Computed values

Hg1 Li3 [Fm$\bar{3}$m], (110)-oriented surface, 6.9 Å film / DFT-r2SCAN / E$_{vac}$ − E$_F$ 3.41 eV
nickel monosilicide, (001)-oriented film, about 11 Å thick, with Pt for the outermost Ni / DFT-r2SCAN / E$_{vac}$ − E$_F$ 4.65 eV
Pd2 Pt3 [R$\bar{3}$m], (10$\bar{1}$1)-oriented surface, 9.5 Å film / DFT-PBEsol / average nearest-neighbor distance ⟨d$_{NN}$⟩ 2.678 Å / slab thickness between the outermost nuclei 8.779 Å / minimum atomic pair distance r$_{min}$ 2.654 Å
Co1 Ge1 Pt1 Si1 [Pmc2$_1$], (010)-oriented surface, 6.0 Å film / MACE-MPA-0 (machine-learned potential) / γ$_{surf}$ 1.52 J/m²
scandium orthoaluminate [R3c], Sn substituting for Al (Sn$_{Al}$), 1 in 8 / DFT-PBE / calculated widest gap in the density of states around E$_F$ 3.400 eV / calculated E$_{gap}$ (HOMO-LUMO) 0.414 eV
Al2 C1 S1 [R3m], (11$\bar{2}$0)-oriented surface, 6.8 Å film / PET-MAD-S 1.6 (machine-learned potential) / γ$_{surf}$ 1.14 J/m²
CuPt-ordered InAlP$_2$ [R3m], neutral P antisite on the Al site (P$_{Al}$), 28-atom cell, from the pure elements / DFT-PBE / formation energy 2.78 eV
cuprite red copper oxide, (111)-oriented surface, 12.2 Å film / rigid-ion Morse (force field) / γ$_{surf}$ 0.73 J/m²
Hf1 N1 Ti1 [Pmn2$_1$], (100)-oriented surface, 7.9 Å film / DFT-PBE / average nearest-neighbor distance ⟨d$_{NN}$⟩ 2.064 Å / slab thickness between the outermost nuclei 6.223 Å / minimum atomic pair distance r$_{min}$ 1.938 Å
As3 Ga3 In2 P2 [Cm], neutral Ga vacancy defect (v$_{Ga}$) (next to 2 As and 2 P), 30-atom cell / PBE+D3 (remark: doubtful) / net spin magnetization integrated over the cell 0.000 Bohr magnetons / largest local spin magnetic moment μ$_{spin}$ 0.000 Bohr magnetons
Hf2 S4 Se1 Te3 Zr2, 2D slab / SevenNet-0 (machine-learned potential) / alloy formation energy referenced to the corresponding HfZrS$_2$Se$_2$ and HfZrS$_2$Te$_2$ sheets -8.911 meV per atom
Co1 Pd1 [C2/m], (001)-oriented surface, 8.7 Å film / DFT-PBEsol / net spin moment 1.15 μ_B/atom
theta-aluminum(III) oxide, (100)-oriented surface, 17.4 Å film / PW91 / electron affinity χ 2.77 eV; vs experiment: Al2O3 (phase not stated): electron affinity 1.92 eV
Al2 In1 N6 Sc3 [Cm] / DFT-PBEsol / ΔH$_{mix}$ relative to ScInN$_2$ (Cm) and ScAlN$_2$ (Cm) 60.75 meV per atom
Al4 As2 Ga1 In1 P4 [C2] / DFT-r2SCAN (remark: doubtful) / conduction-band effective mass 0.37 m_0
zinc monoxide [P4$_2$/mnm], (110)-oriented surface, 5.9 Å film / DFT-PBEsol / electron affinity χ 4.87 eV; vs experiment: ZnO (phase not stated): electron affinity 4.1 eV (from conduction band level)
fluorite-type AuGa$_2$, (111)-oriented surface, 10.5 Å film / DFT-PBEsol / γ$_{surf}$ 0.80 J/m²
orthorhombic tungsten diphosphide, (010)-oriented surface, 22.3 Å film / DFT-PBEsol / average DOS within approximately ±0.2 eV of the Fermi level 0.290 states/eV per atom
AlB2-type TiB2 [P6/mmm], (11-20) surface, 6.0 Å film / DFT (LDA) / E$_{vac}$ − E$_F$ 4.73 eV; vs experiment: TiB2 (P6/mmm): work function 4.08 eV (extrapolated to 0 K from linear high-temperature dependence)
B3 In1 N4 [P$\bar{4}$3m] / DFT-PBEsol / ρ$_{calc}$ 5.284 g/cm^3 / average nearest-neighbor distance ⟨d$_{NN}$⟩ 1.705 Å / unit-cell parameter a 3.998 Å / average distance from B to its 4 nearest neighbors 1.667 Å / average distance from In to its 4 nearest neighbors 1.966 Å
diamond cubic elemental silicon [Fd$\bar{3}$m] / GFN1-xTB (tight binding) / volume per atom 22.0 A^3/atom; vs experiment: volume 20.02 Å³/atom (300 K, diffraction)
α-wolfram, (110)-oriented surface, 6.7 Å film / DFT-PBEsol / average nearest-neighbor distance ⟨d$_{NN}$⟩ 2.676 Å / slab thickness between the outermost nuclei 4.326 Å / minimum atomic pair distance r$_{min}$ 2.676 Å
Cu1 In2 [C2/m], (010)-oriented surface, 5.3 Å film / DFT (LDA) (remark: doubtful: it includes the strain energy of another functional's geometry) / γ$_{surf}$ 0.70 J/m²
chalcopyrite BeSiAs$_2$, (110)-oriented surface, 11.3 Å film / DFT-r2SCAN / γ$_{surf}$ 1.00 J/m²
carbon [R$\bar{3}$], (10$\bar{1}$1)-oriented surface, 13.4 Å film, hydrogen-capped / HSE06@PBE / VBM depth below vacuum 4.49 eV
diniobium pentoxide [Pmmn], (010)-oriented surface, 19.5 Å film / DFT-r2SCAN / VBM depth below vacuum 6.07 eV; vs experiment: Nb2O5 (phase not stated): ionisation energy 7.79 eV
Au1 Pt1 [R$\bar{3}$m], neutral interstitial Au (Au$_{i}$), 32-atom cell, Au-rich / PET-OMAD-S (machine-learned potential) / formation energy 5.73 eV
Ga1 N2 Sc1 [R$\bar{3}$m], neutral Ga antisite on the Sc site (Ga$_{Sc}$), under +1% of biaxial strain in the (0001) plane ({111} on the underlying cubic axes), 28-atom cell / DFT-PBE / calculated widest gap in the density of states around E$_F$ 1.746 eV / calculated E$_{gap}$ (HOMO-LUMO) 1.746 eV
A-type yttrium sesquioxide [P$\bar{3}$m1], (0001)-oriented surface, 11.6 Å film / DFT-PBEsol / γ$_{surf}$ 0.86 J/m²; vs experiment: Y2O3 (cubic, Ia-3): mean surface energy 1.66 J/m² (surface enthalpy)
BaPtAs [P213], (001) surface, 6.7 Å film / DFT-PBEsol / γ$_{surf}$ 0.76 J/m²
Al1 Ga3 N4 [Cm], (010)-oriented surface, 8.0 Å film / DFT-PBE / γ$_{surf}$ 1.78 J/m²
Ta1 W1 [Cmme] / DFT-PBEsol / average DOS within approximately ±0.2 eV of the Fermi level 0.699 states/eV per atom / mean Fermi velocity ⟨v$_F$⟩ 5.921 10⁵ m/s